DFT results

formula; space group; case; functional; remark; result; measured
monoclinic AuPd₃Ti₄; Pm, No. 6; -; MACE-MPA-0 (machine-learned potential); -; "G_H 37.90 GPa; modulus of elasticity (Hill average) 104.0 GPa; ν (Hill average) 0.372; aggregate compressional wave velocity V_P 4.524 km/s; shear sound speed (polycrystalline) 2.040 km/s; θ_D^el 271.1 K"; -
orthorhombic indium orthotantalate; Cmcm, No. 63; -; DFT-HSE06; -; θ_D^el 324.3 K; -
anti-La2O3-type trimagnesium dinitride; -; +3% (11-20) biaxial strain, out-of-plane dimension fixed; DFT-HSE06; -; computed band-gap energy 2.41 eV; unstrained Mg3N2 (Ia-3): band gap = 2.8 eV
tetragonal ordered AgBr₀.₅I₀.₅; P4/mmm, No. 123; -; r2SCAN0; -; computed band-gap energy 2.69 eV; -
orthorhombic In₃HgZn₂Ba₆; Immm, No. 71; -; WC; -; DOS near E_F (about ±0.4 eV) 0.762 states/eV per atom; -
tetragonal AlTa₂V₃; P4/mmm, No. 123; -; optB88-vdW; doubtful: it includes the strain energy of another functional's geometry; E_form -0.07 eV/atom; -
C4H5N2O3P; P21/c; -; r2SCAN+D3(BJ); -; atomic volume 10.3 Å³/atom; volume = 10.90 Å³/atom (293 K, diffraction)
trigonal ruthenium triiodide; P-31m, No. 162; -; rVV10; -; "C13 9.10 GPa; C33 27.35 GPa; C44 4.79 GPa; max. atomic spin moment m_s 0.511 μB; ν (Hill average) 0.307"; -
triclinic C₁₀H₂F₄O₂Te; P-1, No. 2; -; DFT (LDA); doubtful: it includes the strain energy of another functional's geometry; E_form -0.44 eV/atom; -
monoclinic ordered Hf₀.₅Ti₀.₅ZrO; Pm, No. 6; Pm configuration, 62% heteroatomic pairs; EV93; -; DOS near E_F (about ±0.4 eV) 0.358 states/eV per atom; -
BaCuO2; Cmmm; -; DFT-PBEsol; -; computed band-gap energy 0.00 eV; -
tetragonal Zn₅AgIr₂; I4/mmm, No. 139; -; DFT-PBEsol; -; "ρ 12.33 g/cm3; mean NN distance 2.672 Å; a-axis lattice constant 5.473 Å; c lattice constant 7.369 Å; avg. NN distance at the Ag site (12 neighbors) 2.693 Å"; -
hexagonal CuAuBa₂As₂; P-6m2, No. 187; pressurized to 6 GPa; MS2; -; DOS near E_F (about ±0.2 eV) 0.107 states/eV per atom; -
tetragonal In₃Cr₄Hf; P4/mmm, No. 123; -; DFT-PBEsol; -; minimum optical phonon frequency ω_min at the Γ point (imaginary modes negative) 74.14 1/cm; -
orthorhombic ordered Hf₀.₅Ti₀.₅GeO₄; Imm2, No. 44; +1.5% (001) biaxial strain, out-of-plane dimension fixed; BEEF-vdW; -; computed E_g^dir 1.464 eV; -
C4H6I2N2Zn; Cmcm; -; r2SCAN+D3(BJ)-ATM; -; atomic volume 17.0 Å³/atom; volume = 17.37 Å³/atom (220 K, diffraction)